Calculated properties

In experiments on BN (F-43m), the volume is 5.91 Å³/atom (diffraction). We ran SevenNet-l3i5 (machine-learned potential) on BN (#216) and found that its average volume per atom is 5.9 Å3/atom.
We ran SevenNet-0 (machine-learned potential) on In4GaAs2Sb3 (I-4m2) (remark: without LO-TO splitting) and found that its maximum zone-center phonon frequency (no LO-TO splitting) is 208 cm^-1.
When W2MoN3 (#71) is calculated with r2SCAN (remark: doubtful: it includes the strain energy of another functional's geometry), the heat of formation is 0.07 eV per atom.
When TaWCSi (#12) (biaxial ε∥ = -1.2%, (001) plane) is calculated with PBEsol, the cell parameter a is 11.00 Å, the unit-cell parameter b is 3.050 Å, the c lattice constant is 6.346 Å, the ρ is 13.28 g/cm3, the ⟨dNN⟩ is 2.240 Å and the shortest Si–neighbor distance in the first coordination shell is 2.449 Å.
When Sn2ScTaO6 (#225) (20 GPa) is calculated with LAK, the calculated energy band gap is 2.42 eV.
When WVS2Se2 (P3m1) (on the lattice of WMoS2Se2) is calculated with rev-vdW-DF2, the N(E) within ~0.2 eV of EF is 0.322 states/eV per atom, the spin polarization around the Fermi energy is -30.29 % and the maximum local spin moment is 0.715 μ_B.
We ran PET-OMat-S (machine-learned potential) on L12 PtPd3 (#221) and found that its Voigt–Reuss–Hill shear modulus is 44.74 GPa, its Young's modulus (Voigt–Reuss–Hill average) is 124.0 GPa, its stiffness matrix element C11 is 212.5 GPa, its stiffness matrix element C12 is 165.6 GPa, its stiffness matrix element C44 is 68.85 GPa and its ν_VRH is 0.386.
We ran MACE-MPA-0 (machine-learned potential) on NaLiS2 (P-6m2) and found that its average volume per atom is 19.8 Å3/atom.
We ran r2SCAN on Nb2Se3 (P21/m) (-2.4% uniaxial strain along [100]) and found that its N(E) within ~0.2 eV of EF is 0.475 states/eV per atom.
When MoSeTe (#160) (biaxial ε∥ = -2.4%, (0001) plane) is calculated with LDA (remark: without LO-TO splitting), the maximum zone-center phonon frequency (no LO-TO splitting) is 329 cm^-1.
We ran r2SCAN on SrPbTi2O6 (#123) (12 GPa) and found that its calculated minimum direct energy gap is 2.502 eV.
We ran MACE-MPA-0 (machine-learned potential) on CsScOS (Pmm2) (remark: without LO-TO splitting) and found that its maximum zone-center phonon frequency (no LO-TO splitting) is 372 cm^-1.
When Al7InN4P4 (Cm) (+3% biaxial strain in the (010) plane, other dimensions held) is calculated with PBE, the strain energy per atom is 23.16 meV per atom and the avg. in-plane stress (+ = tension) is 7.549 GPa.
We ran PBEsol on NaMn7O7F (#156) (uniaxial strain ∥ [0001]: -0.8%) (remark: not the ground state) and found that its maximum local spin moment is 4.456 μ_B.
When a sheet of Ge2PBr (-1% biaxial strain in its plane) is calculated with PBEsol, the lowest optical phonon frequency at Γ (imaginary shown as negative) is 44.06 cm^-1.
When TiTaN2 (#187) (2 GPa) is calculated with PBE, the N(E) within ~0.2 eV of EF is 0.436 states/eV per atom and the mean Fermi velocity ⟨vF⟩ is 3.866 10⁵ m/s.